Computed values

## Ta3W2C5 in C2/m, -4.5% biaxial strain parallel to (001)
PBEsol results
cell parameter a: 9.879 Å
lattice parameter b: 2.969 Å
c-axis length: 7.880 Å
volumetric mass density: 15.99 g/cc
mean NN distance: 2.129 Å
min. Ta–1NN distance: 2.125 Å

## Pb2FeNbO6 in P4/mmm, uniaxial strain ε = -2% along [001]
PBE results
remark: not the ground state
cell parameter a: 4.007 Å
c-axis length: 8.039 Å
volumetric mass density: 8.482 g/cc
mean NN distance: 2.127 Å
min. Fe–1NN distance: 2.003 Å
longest Fe–X distance (X = first-shell neighbor): 2.046 Å
experiment: unstrained PbNb0.5Fe0.5O3 (alloy, rhombohedral perovskite, R3m): density 8.47 g/cm³ (ceramic, 298 K, X-ray density, X-ray diffraction)

## K2PbSnO3 in C2, +1% biaxial strain in the (001) plane
PBEsol results
cell parameter a: 11.86 Å
lattice parameter b: 8.438 Å
c-axis length: 8.370 Å
volumetric mass density: 5.060 g/cc
mean NN distance: 2.299 Å
min. K–1NN distance: 2.793 Å

## GeBiSbTe4, 2D sheet
LDA results
cell parameter a: 4.200 Å
mean NN distance: 2.955 Å
vertical height h between the lowest and highest atoms: 10.96 Å

## ZnSnO2 in Imma
rev-vdW-DF2 results
cell parameter a: 5.488 Å
lattice parameter b: 5.571 Å
c-axis length: 9.032 Å
volumetric mass density: 5.198 g/cc
mean NN distance: 2.073 Å

## MgHfSi2O7 in C2, +1.5% uniaxial strain along [010]
PBE results
cell parameter a: 6.544 Å
lattice parameter b: 8.620 Å
c-axis length: 4.733 Å
volumetric mass density: 4.753 g/cc
mean NN distance: 1.720 Å
min. Hf–1NN distance: 2.050 Å

## RhCuAl4 in I422, -1% uniaxial strain along [110]
PBE results
cell parameter a: 6.022 Å
c-axis length: 5.071 Å
volumetric mass density: 4.956 g/cc
mean NN distance: 2.568 Å
min. Rh–1NN distance: 2.535 Å
longest Rh–X distance (X = first-shell neighbor): 2.593 Å

## Au3In3N2Sb2 in P4mm
PBEsol results
cell parameter a: 4.304 Å
c-axis length: 10.87 Å
volumetric mass density: 9.957 g/cc
mean NN distance: 2.381 Å
min. Sb–1NN distance: 3.027 Å
longest Sb–X distance (X = first-shell neighbor): 3.798 Å

## CoVAsP in P3m1, at 1.5 GPa
PBEsol results
cell parameter a: 3.293 Å
c-axis length: 5.572 Å
volumetric mass density: 6.848 g/cc
mean NN distance: 2.299 Å
average distance from the Co site to its 6 nearest neighbors: 2.278 Å

## Tm2Mn12InSn11 in P-6m2
PBE results
cell parameter a: 5.435 Å
c-axis length: 18.04 Å

## WSSe in R3m, at 3 GPa
PBE+D3(BJ) results
cell parameter a: 3.195 Å
c-axis length: 18.04 Å
volumetric mass density: 9.208 g/cc
mean NN distance: 2.443 Å
min. W–1NN distance: 2.403 Å
longest W–X distance (X = first-shell neighbor): 2.522 Å

## ScAlO3 in Cm, +2% biaxial strain in the (100) plane
PBE results
cell parameter a: 12.41 Å
lattice parameter b: 3.203 Å
c-axis length: 6.082 Å
volumetric mass density: 3.412 g/cc
mean NN distance: 1.884 Å
min. O–1NN distance: 1.828 Å
experiment: unstrained ScAlO3 (perovskite, Pnma): density 4.28 g/cm³

## Na2Sb4O11 in R-3c, -1% biaxial strain parallel to (10-10)
r²SCAN results
cell parameter a: 6.265 Å
c-axis length: 35.30 Å
volumetric mass density: 5.946 g/cc
mean NN distance: 2.022 Å
min. Sb–1NN distance: 1.948 Å
longest Sb–X distance (X = first-shell neighbor): 2.050 Å

## Li2La in Fd-3m
PBEsol results
cell parameter a: 8.466 Å
volumetric mass density: 3.345 g/cc
mean NN distance: 3.165 Å

## BiVSe4 in Cm
PBE+D3(BJ) results
cell parameter a: 11.80 Å
lattice parameter b: 3.551 Å
c-axis length: 6.744 Å
volumetric mass density: 6.907 g/cc
mean NN distance: 2.550 Å
cell angle beta (conventional cell): 101.6 degrees

## PtPdSi2 in P2_1/m
PBEsol results
cell parameter a: 5.571 Å
lattice parameter b: 3.534 Å
c-axis length: 5.986 Å
volumetric mass density: 10.08 g/cc
mean NN distance: 2.428 Å
cell angle beta (conventional cell): 90.12 degrees

## vacancy-ordered double perovskite rubidium hexabromostannate, pressurized to 3 GPa
PBEsol results
cell parameter a: 10.14 Å
volumetric mass density: 4.897 g/cc
mean NN distance: 2.807 Å
min. Sn–1NN distance: 2.585 Å
longest Sn–X distance (X = first-shell neighbor): 2.585 Å
(V − V_0)/V_0: -13.00 %
experiment: Rb2SnBr6 (J1_1 (K2PtCl6 type), Fm-3m) at ambient pressure: a = 10.6 Å (diffraction)

## rhombohedral bismuth ferrite in R3c
PBEsol results
cell parameter a: 5.545 Å
c-axis length: 13.63 Å
volumetric mass density: 8.586 g/cc
mean NN distance: 2.011 Å
min. Bi–1NN distance: 2.308 Å
longest Bi–X distance (X = first-shell neighbor): 2.439 Å
experiment: a = 5.58, c = 13.874 Å (rhombohedral R3c, powder, XRD Rietveld), density 8.31 g/cm³ (polycrystal, pycnometer)

## Ge2BiSbTe5 in P1
PBE results
cell parameter a: 6.224 Å
lattice parameter b: 7.480 Å
c-axis length: 7.525 Å
volumetric mass density: 6.236 g/cc
mean NN distance: 2.861 Å

## ordered Hf0.5Ti0.5 in Cm
PBEsol results
cell parameter a: 10.93 Å
lattice parameter b: 3.058 Å
c-axis length: 7.116 Å
volumetric mass density: 9.772 g/cc
mean NN distance: 2.931 Å
cell angle beta (conventional cell): 104.0 degrees

## orthorhombic LaInO3 in Pnma, +0.75% uniaxial strain along [010]
PBE results
cell parameter a: 5.996 Å
lattice parameter b: 8.409 Å
c-axis length: 5.757 Å
volumetric mass density: 6.903 g/cc
mean NN distance: 2.233 Å
min. O–1NN distance: 2.185 Å
experiment: LaInO3 (orthorhombic perovskite, Pnma): a = 5.722 Å (a, setting, on the paper's own axes)

## L21-TiNi2Al
PBEsol results
cell parameter a: 5.828 Å
volumetric mass density: 6.450 g/cc
mean NN distance: 2.524 Å
experiment: a = 5.87 Å, density 6.38 g/cm³ (DO3)

## WIrO6 in P4/mmm, uniaxial strain ε = +2.4% along [001]
r²SCAN results
cell parameter a: 5.343 Å
c-axis length: 3.867 Å
volumetric mass density: 7.102 g/cc
mean NN distance: 1.898 Å
min. W–1NN distance: 1.884 Å
longest W–X distance (X = first-shell neighbor): 1.933 Å

## TaNb2N3 in P-3m1, pressurized to 5 GPa
r²SCAN results
cell parameter a: 3.108 Å
c-axis length: 7.582 Å
volumetric mass density: 10.70 g/cc
mean NN distance: 2.184 Å
min. Nb–1NN distance: 2.202 Å
longest Nb–X distance (X = first-shell neighbor): 2.216 Å